DFT results

| formula | space group | case | method | remark | result | experiment |
|---|---|---|---|---|---|---|
| Rb2NaP | P63/mmc | - | r2SCAN+rVV10 | - | net magnetic moment 0.0 μB per atom | - |
| mercury cadmium sulfide (HgCd4S5) | R3m, No. 160 | - | HSE06+D3 | - | volume 25 Å³ per atom | - |
| defect chalcopyrite HgGa2Se4 | - | - | hybrid DFT (HSE06) | - | calculated band gap 1.9 eV | band gap 2.08 eV (experimental column of Table 2) |
| potassium manganese nitride (KMn2N2) | I4/mmm, No. 139 | - | DFT (r2SCAN) | - | bulk modulus 45 GPa | - |
| CuGeO3 | P2_1/c, No. 14 | - | r2SCAN+U | - | bulk modulus 181 GPa | CuGeO3 (Pmma): bulk modulus 40 GPa (energy-dispersive synchrotron X-ray diffraction) |
| mercury zinc sulfide (HgZnS2) | R3m, No. 160 | - | G0W0@r2SCAN, before the exciton | - | calculated band gap by G0W0, before the exciton 1.49 eV | - |
| Li3Co3Ti6O16 | P21 | - | DFT (r2SCAN) | - | density 4.21 g/cm³; energy above competing phases 25 meV/atom; cohesive energy 6.03 eV/atom | - |
| yttrium iron nickel boride (Y2Fe5Ni3B2) | P6mm, No. 183 | (20-21)-oriented surface | DFT (r2SCAN) | - | surface energy 2.2 J/m² | - |
| intermetallic Fe5CoGa2 | Pbam, No. 55 | - | DFT (r2SCAN) | the crystal is unstable | energy given off on taking up solid S 1.843 eV per S atom | - |
| Al3BN4 | Cm, No. 8 | - | diffusion Monte Carlo on cohesion (with LDA's fixed nodes) | - | cohesive energy by diffusion Monte Carlo 5.83 eV per atom | - |
| ε-Fe5Al8 | - | - | DFT (r2SCAN) | - | largest atomic moment 2.39 μB; magnetisation 0.00 T; size of the spin polarisation at Fermi level 0.00 %; lead of parallel spins over the best other order -31.1 meV per magnetic atom | - |
| intermetallic YIn2Pb | P4/mmm, No. 123 | - | DFT (r2SCAN) | - | energy given off on taking up N2 4.77 eV per molecule; mass that the first step takes up as N2 0.9 % | - |
| In2Se2S | R3m, No. 160 | - | r2SCAN with spin-orbit coupling | - | share of Rashba's pattern in the conduction edge's spins in r2SCAN 100 %; share of the conduction edge's spins on one axis in r2SCAN 50 %; overall share of the conduction edge's spins on one axis in r2SCAN 50 %; valley splitting of the valence edge in r2SCAN 0.000 meV | - |
| sodium bismuth oxide (Na3BiO4) | P2/c, No. 13 | - | G0W0@r2SCAN | - | calculated excess of the least direct gap over the band gap by G0W0, before the exciton 0.09 eV | - |
| intermetallic GdHg3 | P6_3/mmc, No. 194 | - | DFT-PBEsol | - | bulk modulus 71 GPa | - |
| tin fluoride (SnF3) | Fm-3m, No. 225 | (100)-oriented surface | DFT (r2SCAN) | - | surface energy 0.1 J/m² | - |